## AgCuSb2 (space group Amm2)
hybrid DFT (HSE06) results
electronic DOS in a window of about ±0.2 eV centered on the Fermi energy: 0.335 states/eV per atom
mean Fermi velocity ⟨v_F⟩: 8.122 10⁵ m/s

## Nb3W2Al (space group P4/mmm)
r²SCAN+SOC results
electronic DOS in a window of about ±0.2 eV centered on the Fermi energy: 0.566 states/eV per atom

## GeO2 (space group I-42d)
DFT (r2SCAN) results
ε_∞ (isotropic average): 2.624
mean long-wavelength refractive index: 1.620
birefringence (n_e − n_o): 0.009
observed: GeO2 (P42/mnm): electronic permittivity = 4.1 (in the basal plane); GeO2 (amorphous): refractive index = 1.607 (at 589 nm); GeO2 (hexagonal, P3121): size of the birefringence = 0.04

## In4Se5S (space group Cm), +1.2% uniaxial strain along [010]
HSE06+D3(BJ) results
volume per atom: 24.3 Å³ per atom

## Sr2ZnAl (space group R3m)
DFT (r2SCAN) results
calculated band gap: 0.00 eV

## VAlO3 (space group R-3)
DFT (r2SCAN) results
remark: without LO-TO splitting
top zone-centre optical mode: 737 1/cm

## MgSnPSb (space group I212121)
DFT (r2SCAN) results
harmonic average of the effective mass of holes over crystal directions: 0.229 m₀
isotropic shear modulus μ (Hill approximation): 23.28 GPa
modulus of elasticity (Hill average): 60.30 GPa
Poisson's ratio (Voigt–Reuss–Hill average): 0.295
v_L (polycrystal): 4.379 km s⁻¹

## Sr3Bi2 (space group P-3m1)
PBEsol+U results
volume per atom: 39.4 Å³ per atom

## Heusler ScCu2In, biaxial ε_∥ = -1%, (001) plane
hybrid DFT (HSE06) results
volume per atom: 16.3 Å³ per atom
observed: unstrained ScCu2In (Fm-3m): volume = 16.09 Å³/atom (diffraction)

## Mg2NH (space group R-3m)
hybrid DFT (HSE06) results
remark: without LO-TO splitting
top zone-centre optical mode: 850 1/cm

## ZnCdS2 (space group P-4m2)
AM05 results
excess enthalpy over a mechanical mixture of F-43m ZnS and F-43m CdS: 16.53 meV atom⁻¹

## Cu2CdSiSe4 (space group Pmn21), shear strain of +4.5% between the [100] and [001] directions
DFT (r2SCAN) results
energy difference ΔE with respect to the unstrained lattice: 3.203 meV atom⁻¹
shear stress: 1.014 GPa

## Sr2IrZnC (space group P4/mmm), lattice parameters set to Sr2IrAuC values
hybrid DFT (HSE06) results
electronic DOS in a window of about ±0.2 eV centered on the Fermi energy: 0.425 states/eV per atom

## Mg3PBr3 (space group Pm-3m)
hybrid DFT (HSE06) results
wavenumber of the lowest-lying optical phonon at the Brillouin zone centre (negative if imaginary): 63.25 1/cm

## orthorhombic GdScO3, uniaxially strained by +1% along [100]
B1WC results
net magnetic moment μ: 1.40 μB per atom

## TiTa3Zr2N6 (space group R32)
DFT (r2SCAN) results
electronic DOS in a window of about ±0.4 eV centered on the Fermi energy: 0.385 states/eV per atom

## Li5AgSb2O8 (space group P-4)
DFT (r2SCAN) results
remark: doubtful
harmonic average of the effective mass of holes over crystal directions: 5.489 m₀

## InGa5BSb7 (space group R3m)
PET-OMat-S+D3(BJ) (machine-learned potential) results
E_f: 0.08 eV per atom

## GaAlPSb (space group Pmm2)
hybrid DFT (HSE06) results
remark: doubtful: it includes the strain energy of another functional's geometry
E_f: -0.37 eV per atom

## Zr2MoB6 (space group P6/mmm)
MS1 results
electronic DOS in a window of about ±0.2 eV centered on the Fermi energy: 0.313 states/eV per atom

## In4GaAs4Sb (space group I-4m2), biaxial ε_∥ = -0.75%, (001) plane
DFT-PBEsol results
energy difference ΔE with respect to the unstrained lattice: 0.749 meV atom⁻¹
average of the two in-plane principal stresses (tension taken as positive): -0.571 GPa

## AuPdSn (space group Imm2)
DFT-PBEsol results
E_f: -0.22 eV per atom

## C49 ZrSi2, under biaxial strain of -3% in the (001) plane, other dimensions fixed
DFT-PBEsol results
electronic DOS in a window of about ±0.2 eV centered on the Fermi energy: 0.188 states/eV per atom
energy difference ΔE with respect to the unstrained lattice: 29.69 meV atom⁻¹
average of the two in-plane principal stresses (tension taken as positive): -10.40 GPa

## In2Ge2O7 (space group C2/m), lattice parameters set to Y2Ge2O7 values
DFT-PBEsol results
wavenumber of the lowest-lying optical phonon at the Brillouin zone centre (negative if imaginary): 48.99 1/cm
ε_∞ (isotropic average): 4.299
mean long-wavelength refractive index: 2.073